Formula & Space group & Theory & Volume [Å³ per atom] & measured \\
\hline
Ag16Hg8CoSi7O32 & P1 & DFT-r2SCAN & 14 & - \\
HfNb2Mo & Immm & DFT-r2SCAN & 18 & - \\
Hf6N5 & C2/m & DFT-r2SCAN & 13 & - \\
chalcopyrite MgSiAs2 & I-42d & DFT-HSE06 & 23 & - \\
zincospiroffite (Zn2Te3O8) & - & DFT-r2SCAN & 15 & volume 14.82 Å³/atom (diffraction) \\
In3AsTe3 & Cm & r2SCAN+rVV10 & 34 & - \\
La8Hf15NbIr16 & P-4m2 & DFT-r2SCAN & 22 & - \\
L12 YPt3 & Pm-3m & DFT-r2SCAN & 17 & volume 16.84 Å³/atom (diffraction) \\
V7Ga & Im-3m & DFT-r2SCAN & 14 & - \\
FeGa8Si7O28 & P1 & DFT-r2SCAN & 11 & - \\
Hf3Mo2Ge3 & P63/mcm & DFT-r2SCAN & 17 & - \\
Sc6SbS4 & Cmcm & r2SCAN+rVV10 & 19 & - \\